DFT results

[TASK] GeBi2Te4 in R-3m, rhombohedral: calculated minimum direct energy gap = 1.091 eV; vs expt.: band gap = 0.18 eV
[MACE-MPA-0 (machine-learned potential)] TaRuCu4 in F-43m, cubic: longitudinal wave speed cL in a polycrystal = 5.139 km/s, polycrystalline shear wave velocity = 2.589 km/s, elastic Debye temperature θD = 370.5 K
[r2SCAN] TaPt in Cmcm, orthorhombic, biaxially strained by -3% in the (010) plane (remark: doubtful): E_strained − E_unstrained = 39.69 meV per atom
[PBEsol] AgCuBi in I4mm, tetragonal (remark: doubtful: differences from other cells or methods may come from unequal k-meshes, smearings or other settings): lowest zone-center optical phonon frequency (negative if imaginary) = 46.13 1/cm
[r2SCAN+D3(BJ)-ATM] CO2 (carbon dioxide) in Pnma, orthorhombic, at 1 gigapascals: atomic volume = 13.0 Å³ per atom; vs expt.: CO2 (Pa-3) at ambient pressure: volume = 14.82 Å³/atom (150 K, diffraction)
[PBEsol] In3Bi2 in C2/m, monoclinic: atomic volume = 31.4 Å³ per atom
[PBEsol] AgCaSbO4 in I-4 (remark: without LO-TO splitting): top zone-centre optical mode = 708 1/cm
[r2SCAN] CsCl-type MnPd, biaxially strained by -2.4% in the (001) plane (remark: not the ground state; doubtful): E_strained − E_unstrained = -8.363 meV per atom
[r2SCAN] Nb4InB2P in P-6m2, hexagonal: formation energy per atom = -0.71 eV atom⁻¹
[r2SCAN+D3(BJ)] InGaS3 in P63/mmc: me* = 0.09 m_e
[r2SCAN] AlRhF6 in R-3, rhombohedral, -3% [1-100] uniaxial strain: E_strained − E_unstrained = 2.361 meV per atom, longitudinal stress in uniaxial tension (+) or compression (−) = -2.325 GPa
[r2SCAN+D3(BJ)] TaNbO2Br4I2 in Cm, monoclinic: shortest center-to-vertex distance in the Br coordination polyhedron = 2.436 Å, maximum first-shell Br–neighbour separation r_max = 2.445 Å